Computed values

With PBEsol, we obtain for SnSi5Ge6 (Pmm2) (-1% uniaxial strain along [100]) a lattice parameter a of 3.941 angstrom, a lattice parameter b of 11.97 angstrom, a c-axis length of 5.634 angstrom, a ρ of 4.341 g cm⁻³, a mean nearest-neighbour distance of 2.409 angstrom and a minimum first-shell distance around Ge of 2.383 angstrom.

With PBEsol, we obtain for ZrTaTi2Si4 (Cmmm) (-0.75% biaxial strain in the (001) plane) a lattice parameter a of 7.291 angstrom, a lattice parameter b of 8.864 angstrom, a c-axis length of 3.787 angstrom, a ρ of 6.516 g cm⁻³, a mean nearest-neighbour distance of 2.620 angstrom and a minimum first-shell distance around Ta of 2.589 angstrom.

With r2SCAN, we obtain for Ta2Nb2CN3 (Cm) (+1.5% uniaxial strain along [100]) a lattice parameter a of 10.55 angstrom, a lattice parameter b of 3.103 angstrom, a c-axis length of 5.427 angstrom, a ρ of 11.41 g cm⁻³, a mean nearest-neighbour distance of 2.164 angstrom and a minimum first-shell distance around N of 2.191 angstrom.

Calculations on ordered Mg0.5Cd1.5CuO3 (P3m1) (+1.6% biaxial strain in the (0001) plane) with r2SCAN yield a lattice parameter a of 3.620 angstrom, a ρ of 5.883 g cm⁻³, a mean nearest-neighbour distance of 2.053 angstrom, a minimum first-shell distance around Cu of 1.868 angstrom, a distance from Cu to its farthest first-shell neighbor of 2.111 angstrom and an ε_zz (z normal to the (0001) plane) of -1.889 %.

Calculations on InCuO (C2/c) (at 8 GPa) with r2SCAN yield a lattice parameter a of 6.618 angstrom, a lattice parameter b of 5.756 angstrom, a c-axis length of 10.66 angstrom, a ρ of 6.859 g cm⁻³, a mean nearest-neighbour distance of 1.978 angstrom and a minimum first-shell distance around In of 2.249 angstrom.

With PBE+U, we obtain for KNiF4 (C2/m) a lattice parameter a of 10.67 angstrom, a lattice parameter b of 10.67 angstrom, a c-axis length of 5.868 angstrom and a conventional unit-cell parameter β of 90.00 degrees.

With PBE+U, we obtain for LiFeWO4 (P4322) a lattice parameter a of 6.211 angstrom and a c-axis length of 8.613 angstrom.

Calculations on a two-dimensional crystal of HgI2 with r2SCAN yield a lattice parameter a of 4.428 angstrom, a mean nearest-neighbour distance of 2.836 angstrom and a vertical distance between the top and bottom atoms of 3.545 angstrom.

With PBE, we obtain for ordered Ge0.5Si0.5O2 (P21) a lattice parameter a of 5.045 angstrom, a lattice parameter b of 8.525 angstrom, a c-axis length of 5.157 angstrom, a ρ of 2.828 g cm⁻³, a mean nearest-neighbour distance of 1.646 angstrom and a conventional unit-cell parameter β of 119.3 degrees.

With PBEsol, we obtain for ordered CoNiGe0.5Si1.5 (Pm) a lattice parameter a of 5.217 angstrom, a lattice parameter b of 3.158 angstrom, a c-axis length of 5.788 angstrom, a ρ of 6.828 g cm⁻³, a mean nearest-neighbour distance of 2.270 angstrom and a conventional unit-cell parameter β of 90.03 degrees.

With PBEsol, we obtain for Ni3Cu3Sn2 (Amm2) a lattice parameter a of 4.246 angstrom, a lattice parameter b of 5.354 angstrom, a c-axis length of 9.192 angstrom, a ρ of 9.603 g cm⁻³ and a mean nearest-neighbour distance of 2.542 angstrom.

Calculations on ordered Ge0.5Si2Sn0.5C2 (Imm2) (-1% biaxial strain in the (001) plane) with PBE yield a lattice parameter a of 3.091 angstrom, a lattice parameter b of 17.86 angstrom, a c-axis length of 4.684 angstrom, a ρ of 4.519 g cm⁻³, a mean nearest-neighbour distance of 1.982 angstrom and a minimum first-shell distance around C of 1.873 angstrom.

With PBE, we obtain for Ga4Al2P3Sb3 (P-4m2) (+1.2% uniaxial strain along [110]) a lattice parameter a of 4.159 angstrom, a c-axis length of 17.54 angstrom, a ρ of 4.330 g cm⁻³, a mean nearest-neighbour distance of 2.498 angstrom, a minimum first-shell distance around Al of 2.444 angstrom and a distance from Al to its farthest first-shell neighbor of 2.641 angstrom.

With PBE+D3(BJ), we obtain for In3GaSe3S (P3m1) a lattice parameter a of 3.924 angstrom, a c-axis length of 16.45 angstrom, a ρ of 5.170 g cm⁻³, a mean nearest-neighbour distance of 2.586 angstrom, a minimum first-shell distance around Ga of 2.526 angstrom and a distance from Ga to its farthest first-shell neighbor of 2.631 angstrom.

Calculations on MnFe2 (P-3m1) (-1% biaxial strain in the (0001) plane) with PBEsol yield a lattice parameter a of 3.887 angstrom, a c-axis length of 4.835 angstrom, a ρ of 8.749 g cm⁻³, a mean nearest-neighbour distance of 2.380 angstrom, a minimum first-shell distance around Mn of 2.377 angstrom and a distance from Mn to its farthest first-shell neighbor of 2.434 angstrom.

With PBE, we obtain for Zr5Co3B (P63/mcm) a lattice parameter a of 7.781 angstrom and a c-axis length of 5.717 angstrom.

Calculations on MnCoTe2 (Pmma) (-3% biaxial strain in the (001) plane) with PBEsol yield a lattice parameter a of 5.126 angstrom, a lattice parameter b of 3.769 angstrom, a c-axis length of 7.043 angstrom, a ρ of 9.008 g cm⁻³, a mean nearest-neighbour distance of 2.564 angstrom and a minimum first-shell distance around Te of 2.562 angstrom.

Calculations on TaMo6 (Fmmm) (+2% uniaxial strain along [010]) with PBE yield a lattice parameter a of 3.170 angstrom, a lattice parameter b of 4.603 angstrom, a c-axis length of 31.17 angstrom, a ρ of 11.05 g cm⁻³, a mean nearest-neighbour distance of 2.718 angstrom and a minimum first-shell distance around Mo of 2.703 angstrom.

With PBEsol, we obtain for Hf5SiN8 (R-3m) a lattice parameter a of 6.311 angstrom, a c-axis length of 14.86 angstrom, a ρ of 10.04 g cm⁻³, a mean nearest-neighbour distance of 2.028 angstrom, a minimum first-shell distance around Hf of 1.980 angstrom and a distance from Hf to its farthest first-shell neighbor of 2.168 angstrom.

Calculations on ordered Sn0.4Ge0.6 (Cm) (+0.75% biaxial strain in the (001) plane) with r2SCAN yield a lattice parameter a of 14.24 angstrom, a lattice parameter b of 4.304 angstrom, a c-axis length of 10.45 angstrom, a ρ of 5.442 g cm⁻³, a mean nearest-neighbour distance of 2.543 angstrom and a minimum first-shell distance around Ge of 2.467 angstrom.

Calculations on Li7Mg (P-6m2) with PBEsol yield a lattice parameter a of 6.090 angstrom, a c-axis length of 5.043 angstrom, a ρ of 0.747 g cm⁻³ and a mean nearest-neighbour distance of 3.036 angstrom.

With PBEsol, we obtain for KLaTi2O6 (Pmm2) a lattice parameter a of 3.884 angstrom, a lattice parameter b of 7.801 angstrom, a c-axis length of 3.887 angstrom, a ρ of 5.212 g cm⁻³ and a mean nearest-neighbour distance of 2.082 angstrom.

With PBEsol, we obtain for vacancy-ordered double perovskite Rb2WCl6 (Fm-3m) (-3% biaxial strain in the (111) plane) a lattice parameter a of 9.684 angstrom, a ρ of 4.157 g cm⁻³, a mean nearest-neighbour distance of 2.580 angstrom, a minimum first-shell distance around Cl of 2.355 angstrom, a distance from Cl to its farthest first-shell neighbor of 2.355 angstrom and an ε_zz (z normal to the (111) plane) of 1.893 %. As measured, unstrained Rb2WCl6 (K2PtCl6 type, Fm-3m) has a = 10 Å (X-ray powder diffraction).

With PBE+D3(BJ), we obtain for ScIn2P2As (P-6m2) a lattice parameter a of 4.437 angstrom, a c-axis length of 9.558 angstrom, a ρ of 4.193 g cm⁻³ and a mean nearest-neighbour distance of 2.562 angstrom.

Calculations on Hf5S6Se4 (P3m1) (-2% biaxial strain in the (0001) plane) with PBE+D3(BJ) yield a lattice parameter a of 3.577 angstrom, a c-axis length of 29.62 angstrom, a ρ of 7.087 g cm⁻³, a mean nearest-neighbour distance of 2.570 angstrom, a minimum first-shell distance around S of 2.522 angstrom and a distance from S to its farthest first-shell neighbor of 2.537 angstrom.

With r2SCAN, we obtain for AgInAsCl (P3m1) (-1% biaxial strain in the (0001) plane) a lattice parameter a of 4.243 angstrom, a c-axis length of 7.123 angstrom, a ρ of 4.979 g cm⁻³, a mean nearest-neighbour distance of 2.550 angstrom, a minimum first-shell distance around Ag of 2.509 angstrom and a distance from Ag to its farthest first-shell neighbor of 2.738 angstrom.

Calculations on Rb2ScAgBr6 (Fm-3m) (+3% biaxial strain in the (111) plane) with PBE yield a lattice parameter a of 11.17 angstrom, a ρ of 3.839 g cm⁻³, a mean nearest-neighbour distance of 2.929 angstrom, a minimum first-shell distance around Sc of 2.678 angstrom, a distance from Sc to its farthest first-shell neighbor of 2.678 angstrom and an ε_zz (z normal to the (111) plane) of -3.085 %.

With r2SCAN, we obtain for corundum-type Mg4Ta2O9 (+3% biaxial strain in the (11-20) plane) a lattice parameter a of 5.242 angstrom, a c-axis length of 14.45 angstrom, a ρ of 5.981 g cm⁻³, a mean nearest-neighbour distance of 1.971 angstrom, a minimum first-shell distance around Ta of 1.903 angstrom and a distance from Ta to its farthest first-shell neighbor of 2.160 angstrom. Experimentally, unstrained Mg4Ta2O9 (P-3c1) has a = 5.161, c = 14.043 Å.

Calculations on GeSi2N4 (Pm) (+2% biaxial strain in the (001) plane) with PBE yield a lattice parameter a of 7.966 angstrom, a lattice parameter b of 3.055 angstrom, a c-axis length of 7.795 angstrom, a ρ of 3.755 g cm⁻³, a mean nearest-neighbour distance of 1.773 angstrom and a minimum first-shell distance around Ge of 1.849 angstrom.

With PBEsol, we obtain for orthorhombic BaTiO3 (+1.5% uniaxial strain along [010]) a lattice parameter a of 3.938 angstrom, a lattice parameter b of 5.769 angstrom, a c-axis length of 5.720 angstrom, a ρ of 5.959 g cm⁻³, a mean nearest-neighbour distance of 2.062 angstrom and a minimum first-shell distance around O of 1.860 angstrom. In the lab, BaTiO3 (Amm2) shows a = 3.99, b = 5.669, c = 5.682 Å (diffraction, on the paper's own axes). In the lab, unstrained BaTiO3 (perovskite, P4mm) shows a density of 6.02 g/cm³.

Calculations on MgMnNi2Cu2 (Cmc21) with PBE yield a lattice parameter a of 4.876 angstrom, a lattice parameter b of 8.329 angstrom and a c-axis length of 7.771 angstrom.

With PBE, we obtain for Au4PbSnP4 (Amm2) (at 1 GPa) a lattice parameter a of 11.29 angstrom, a lattice parameter b of 3.258 angstrom, a c-axis length of 11.48 angstrom, a ρ of 9.733 g cm⁻³, a mean nearest-neighbour distance of 2.403 angstrom and a minimum first-shell distance around Sn of 2.863 angstrom.